Computed values

orthorhombic InCu3BaS4 (space group Ama2)
functional: DFT (r2SCAN)
Raman shift of the strongest line: 304 cm^-1
percentage of the total Raman spectral area in the strongest line: 38
absolute Raman scattering efficiency of the strongest line: 3500 ×10⁻⁹ per cm per sr
sum of the scattering efficiencies of all Raman lines: 9200 ×10⁻⁹ per cm per sr
mean optical dielectric constant: 7.15

Cu6GeWS8 (space group P63mc)
functional: DFT (r2SCAN)
ν of the strongest IR band: 345 cm^-1
IR intensity of the most intense mode: 626 km/mol
combined IR intensity of all vibrational modes: 1500 km/mol
wavenumber of the highest-lying longitudinal polar phonon: 441 cm^-1

α-SrSiO3
functional: DFT (r2SCAN)
dω/dP of the highest-frequency phonon: 7.2 cm-1/GPa
Grüneisen parameter γ_i of the highest-wavenumber mode: 0.49
γ_min for phonon modes with ω ≥ 50 cm-1: -0.06
bulk modulus of elasticity: 78 GPa
lab value: SrSiO3 (Pm-3m): bulk modulus 211 GPa (diamond-anvil cell P-V data)

monoclinic V2Te9 (space group C2/c)
functional: r2SCAN+rVV10
phonon free energy F_ph(50 K): 21 meV/atom
phonon free energy F_ph(100 K): 13 meV/atom
phonon free energy F_ph(200 K): -16 meV/atom
phonon free energy F_ph(298 K): -56 meV/atom
phonon free energy F_ph(600 K): -224 meV/atom
phonon free energy F_ph(1000 K): -506 meV/atom

SrZrO3 (space group Pnma), at 600 K
functional: DFT (r2SCAN)
median mean free path of heat-carrying phonons: 8.5 nm
median group velocity v_g of the heat carriers: 3.2 km s⁻¹
median lifetime of the phonons responsible for heat conduction: 2.6 ps

half-Heusler ZrNiSn (space group F-43m)
functional: DFT (r2SCAN)
effective longitudinal optical phonon frequency: 32 meV

orthorhombic ordered TiGe1.5Si0.5 (space group Pmma), temp. 600 K
functional: DFT (r2SCAN)
remark: metallic, and in good metals electrons carry most of the heat; by r2SCAN, their part is 31 W/(m K) at 300 K; the lattice part leaves out scattering by electrons, so may be too high
lattice thermal conductivity along the a axis: 8.0 W m-1 K-1
lattice thermal conductivity κ_l in the b direction: 7.5 W m-1 K-1
lattice thermal conductivity κ_l in the c direction: 3.7 W m-1 K-1

orthorhombic SnMgAsP (space group I212121)
functional: r2SCAN and r2SCAN+rVV10
largest component of the Pockels tensor: 3.68 pm/V
largest EO figure of merit n³r: 96.3 pm/V
largest n³r divided by the dielectric constant along the field: 8.56 pm/V

Y2Ti2O5Se2 (space group I4/mmm), electrons
functional: HSE06 + SOC
maximum power factor divided by relaxation time at 300 K: 9.2 ×10¹⁰ W/(m K² s)
maximum power factor divided by relaxation time at 600 K: 18 ×10¹⁰ W/(m K² s)
maximum power factor divided by relaxation time at 900 K: 26 ×10¹⁰ W/(m K² s)

monoclinic Ti2Sc2O7 (space group C2/m)
functional: DFT (r2SCAN)
average Sc vibrational frequency ω_av: 275 cm^-1
average Ti vibrational frequency ω_av: 367 cm^-1
average O vibrational frequency ω_av: 425 cm^-1

monoclinic C4H6CuN8 (space group P21/c)
functional: r2SCAN+rVV10
remark: without LO-TO splitting
highest-frequency Γ mode without LO–TO splitting: 3477 cm^-1

orthorhombic InBiO3 (space group Pcca), holes
functional: r2SCAN + SOC
maximum power factor divided by relaxation time at 300 K: 20 ×10¹⁰ W/(m K² s)
maximum power factor divided by relaxation time at 600 K: 32 ×10¹⁰ W/(m K² s)
maximum power factor divided by relaxation time at 900 K: 36 ×10¹⁰ W/(m K² s)

monoclinic TaS3 (space group C2/m)
functional: r2SCAN+rVV10
phonon free energy F_ph(50 K): 47 meV/atom
phonon free energy F_ph(100 K): 44 meV/atom
phonon free energy F_ph(200 K): 32 meV/atom
phonon free energy F_ph(298 K): 11 meV/atom
phonon free energy F_ph(600 K): -95 meV/atom
phonon free energy F_ph(1000 K): -294 meV/atom

monoclinic Ag2CO3 (space group P21/m)
functional: r2SCAN + SOC
remark: The undoped crystal's own electrons and holes change the coefficient by 10 μV/K or more up to 10¹⁸ per cm³ at 600 K and up to 10¹⁹ at 900 K, and the second set's often at heavier doping and lower temperature too. Those values hang on the gap, and on giving electrons and holes the same relaxation time. r2SCAN usually makes a gap too narrow. HSE06 gives these bands a gap of 1.87 eV
number density of carriers of each sign without doping at 600 K: 5.9e+16 per cm³
number density of carriers of each sign without doping at 900 K: 1.5e+18 per cm³

tetragonal Ag3PSe4 (space group I-42m)
functional: HSE06 + SOC
σ_a/τ (undoped, 900 K): 0.0041 ×10¹⁸ per Ω m s
undoped electrical conductivity over relaxation time along the c axis at 900 K: 0.0035 ×10¹⁸ per Ω m s

TaMoN (space group P4/nmm)
functional: DFT (r2SCAN)
superconducting transition temperature for μ* = 0.10: 1.1 K
superconducting transition temperature for μ* = 0.16: 0.17 K